Calculated properties

When Nb2RuB2 [P4/mnc] is calculated with DFT (r2SCAN), the ΔE_f is -0.69 eV atom⁻¹.

When SSeTi [P-3m1] is calculated with r²SCAN+rVV10, the average volume per atom is 20.7 Å^3/atom.

We ran hybrid DFT (HSE06) on MoNaO2 [P-1] and found that its calculated lowest direct bandgap is 1.94 eV, its ρ is 5.99 g/cm^3 and its formation energy ΔE_cp relative to the most competing phases is 35 meV atom⁻¹.

When Ca5Zn4V6O24 [I4122] is calculated with r²SCAN+U, the magnetic moment per atom is 0.00 Bohr magnetons per atom.

When F4Gd4LaO8Te2Y3 [P4mm] is calculated with DFT (r2SCAN), the modulus of rigidity is 49 GPa and the Young's modulus (Y) is 126 GPa.

We ran DFT (r2SCAN) on Al2FePt [P4/mmm] and found that its modulus of rigidity is 80 GPa and its Young's modulus (Y) is 208 GPa.

We ran DFT (r2SCAN) on GaIrSi [Aea2] (temperature: 300) and found that its lattice contribution to the thermal conductivity at 300 K, maximized over direction (Boltzmann equation, r2SCAN functional) is 8.02 W/mK, its isotopically pure average lattice thermal conductivity at 300 K (r2SCAN, BTE) is 7.96 W/mK, its four-phonon scattering rate of heat-carrying phonons normalized to their total rate at 300 K (Boltzmann equation, r2SCAN functional) is 2.0 %, its phonon mean-free-path at a normalised accumulated thermal conductivity of 0.5 at 300 K (Peierls–Boltzmann equation, r²SCAN) is 77.6 nm, its lattice contribution to the thermal conductivity along a at 300 K (Boltzmann transport, r2SCAN functional) is 7.95 W/mK and its κ_L along b at 300 K (r2SCAN, phonon BTE) is 8.02 W/mK.

When Sc2HOS [P3m1] is calculated with DFT (r2SCAN), the ρ is 3.50 g/cm^3 and the formation energy ΔE_cp relative to the most competing phases is 76 meV atom⁻¹.

When Bi3Pb [P-3m1] (NM calculation) is calculated with r²SCAN+rVV10, the ρ is 10.27 g/cm^3, the cohesive energy is 2.63 eV atom⁻¹ and the density of states at the Fermi energy is 0.502 per eV per atom.

We ran a learned potential on Tl2Ag2TeS [P21/m] (pair: S Te) and found that its lowest energy to swap two atoms with a machine-learned force field (MLFF-optimized cells, not reoptimized by DFT) is 0.03 eV and its MLIP energy of the most stable alternative ordering relative to the crystal (smallest cells, or any cell if clearly below the crystal, relaxed with the MLIP but not DFT) is 6 meV atom⁻¹.

When CsCuTe4TiTl2 [P2_12_12_1] (temperature: 300) is calculated with Boltzmann equation in PET-MAD, on a structure that the potential relaxed and DFT didn't, the MLIP-BTE ⟨κ_lat⟩ at 300 K is 0.19 W/mK, the κ_ph at 300 K along the most thermally conductive direction, from the BTE using a machine learning potential (MLP) is 0.24 W/mK, the LTC in the most thermally resistive direction at 300 K from the phonon Boltzmann equation with MLIP force constants is 0.16 W/mK, the ratio of largest to smallest principal lattice thermal conductivity at 300 K from the phonon Boltzmann equation with a machine-learnt potential is 1.47, the orientation-averaged phonon thermal conductivity at 300 K excluding phonon-isotope scattering (BTE with MLIP force constants) is 0.19 W/mK and the average phonon broadening relative to mode frequency at 300 K from the BTE with a machine-learning force field is 5.53 %.

We ran r²SCAN+U, with HSE06's ε∞ on columbite-type NiO6V2 and found that its highest phonon frequency at Γ with the non-analytical term correction is 918 1/cm and its birefringence Δn at zero frequency is 1.24.

We ran DFT (r2SCAN) on ScOs [Pm-3m] and found that its average volume per atom is 16.5 Å^3/atom.

We ran Meep, on r²SCAN with the gap of G₀W₀@r²SCAN on Mg5N8Ta2Zr [P-1] (gap: G0W0, wavelength: 193, period: 100, width: 30, height: 150) and found that its extinction ratio of the wire-grid polariser at a wavelength of 193 nm is 42.1 dB and its TM transmittance of the wire-grid polarizer at 193 nm is 27 %.

We ran r²SCAN+rVV10 on the (001) surface of PtPaSe [P4/nmm] and found that its work function Φ is 4.49 eV.

When CoTe8Zn7 [Pmm2] is calculated with r²SCAN+rVV10, the calculated band gap is 1.11 eV.

We ran Boltzmann equation in PET-MAD, on a structure that the potential relaxed and DFT didn't on CdGa2O4 [Fd-3m] (temperature: 300) and found that its off-diagonal fraction κ_OD/κ_L at 300 K (phonon Boltzmann transport, MLFF) is 6.96 %, its Γ_4ph/Γ_total of heat-carrying modes (300 K, BTE, ML potential) is 4.4 %, its phonon mean free path at 50% cumulative lattice thermal conductivity at 300 K (BTE, machine-learning potential) is 54.9 nm, its phonon thermal conductivity along a at 300 K from the BTE with MLIP force constants is 10.24 W/mK, its lattice contribution to the thermal conductivity along b at 300 K (Boltzmann transport, ML interatomic potential) is 10.24 W/mK and its MLIP-based BTE lattice thermal conductivity along c at 300 K is 10.24 W/mK.

When open-framework Si (Si24) is calculated with DFT (r2SCAN), the m_h* along the heaviest direction is 0.61 m_0, the splitting between the top two valence bands at the VBM is 0.36 eV, the closest approach in energy of the top valence band to the next lower band around the VBM is 0.00 eV and the magnitude of the exchange splitting of the valence band edge is 0.00 eV. Measurements on Si (diamond, Fd-3m) find a hole mass of 0.5 m_e (298 K).

When ordered CdSb0.5As0.5 [P2_1/c] (temperature: 300) is calculated with r²SCAN+rVV10, the lattice contribution to the thermal conductivity at 300 K, maximized over direction (Boltzmann equation, r2SCAN functional) is 1.02 W/mK, the isotopically pure average lattice thermal conductivity at 300 K (r2SCAN, BTE) is 0.84 W/mK, the four-phonon scattering rate of heat-carrying phonons normalized to their total rate at 300 K (Boltzmann equation, r2SCAN functional) is 22.3 %, the phonon mean-free-path at a normalised accumulated thermal conductivity of 0.5 at 300 K (Peierls–Boltzmann equation, r²SCAN) is 35.5 nm, the lattice contribution to the thermal conductivity along a at 300 K (Boltzmann transport, r2SCAN functional) is 1.01 W/mK and the κ_L along b at 300 K (r2SCAN, phonon BTE) is 0.70 W/mK.

We ran hybrid DFT (HSE06) on SrPb4Te5 [R-3m] and found that its calculated band gap is 1.27 eV.

We ran the Boltzmann equation for a metal (on r²SCAN's electron-phonon coupling, with PBEsol's spin-orbit correction) on Bi2MgPdRh2 [Cmmm] (spin-orbit: if heavy) and found that its phonon-limited electrical resistivity at 300 K (r2SCAN, including any spin-orbit correction) is 39.64 μΩ-cm, its ρ_ph(300 K) along the best-conducting direction (r2SCAN, SOC-corrected where applicable) is 17.83 μΩ-cm, its resistivity along the most resistive direction divided by that along the least resistive (r²SCAN, any spin-orbit correction included) is 6.30, its r2SCAN electron mean free path at 300 K, including any spin-orbit correction is 5.1 nm, its electron Drude lifetime τ_D at T = 300 K from r2SCAN, with spin–orbit correction if any is 8.2 fs and its r2SCAN square-wire resistivity ρ (w = 8 nm, T = 300 K, any SOC correction included) is 21.6 μΩ-cm.

When Au3TaTe4 [P-43m] (temperature: 600, bands: hse06, carriers: holes, doping: 19) is calculated with r²SCAN's bands fitted to HSE06's (with spin-orbit coupling), the HSE06 band gap of the underlying bands, including spin–orbit coupling is 1.66 eV.

We ran DFT (r2SCAN) on willemite-II N4Si3 [I-43d] and found that its average volume per atom is 9.6 Å^3/atom. In the lab, N4Si3 (P63/m) shows a volume of 10.40 Å³/atom (295 K, diffraction).

When FrO3Pa [Pm-3m] is calculated with DFT (r2SCAN), the magnetic moment per atom is 0.00 Bohr magnetons per atom.

We ran hybrid DFT (HSE06) on wurtzite BeS [P63mc] and found that its calculated band gap is 4.63 eV. Experiment gives BeS (F-43m) a band gap of 5.5 eV.

When Li6Mg7Ni12O27Ta2 [P-3m1] (temperature: 300, mass of: Ta, mass: 58.7) is calculated with Boltzmann equation in r²SCAN+U, with Ta's mass set to 58.7 (remark: without scattering by spins), the κ_lat,b(300 K) from r²SCAN+U BTE calculations with the mass of one atomic species changed is 8.21 W/mK and the r²SCAN+U Boltzmann transport lattice thermal conductivity κ_lat along c at 300 K with one element assigned a different mass is 9.26 W/mK.

When B2MoS4 [R3m] (temperature: 400, grain: 100) is calculated with r²SCAN+rVV10, the lattice contribution to the thermal conductivity at 400 K, maximized over direction (Boltzmann equation, r2SCAN functional) is 92.90 W/mK, the isotopically pure average lattice thermal conductivity at 400 K (r2SCAN, BTE) is 69.31 W/mK, the four-phonon scattering rate of heat-carrying phonons normalized to their total rate at 400 K (Boltzmann equation, r2SCAN functional) is 3.0 %, the phonon mean-free-path at a normalised accumulated thermal conductivity of 0.5 at 400 K (Peierls–Boltzmann equation, r²SCAN) is 112.8 nm, the lattice contribution to the thermal conductivity along a at 400 K (Boltzmann transport, r2SCAN functional) is 92.90 W/mK and the κ_L along b at 400 K (r2SCAN, phonon BTE) is 92.90 W/mK.

When Sc2BeBSe [P-6m2] is calculated with DFT (r2SCAN), the calculated band gap is 0.00 eV.

We ran DFT (r2SCAN) on NNi3Zn [Pm-3m] and found that its mean interband contribution to Im ε between 800 and 2500 nm is 17.5, its volume-normalized absorption cross-section of a small spherical particle in water, averaged over λ = 700–1350 nm is 9.5 μm² per μm³ and its volume-normalized absorption cross-section of a small spherical particle in water, averaged over λ = 400–700 nm is 16.4 μm² per μm³.

When L12 La3In [Pm-3m] is calculated with r²SCAN+rVV10, the ΔE_f is -0.39 eV atom⁻¹.

We ran TASK on O3Sn2Zn [Imm2] and found that its calculated direct–fundamental bandgap difference (TASK) is 0.06 eV.

We ran DFT (r2SCAN) on B4GeO14SiSr4 [P1] and found that its average volume per atom is 12.0 Å^3/atom.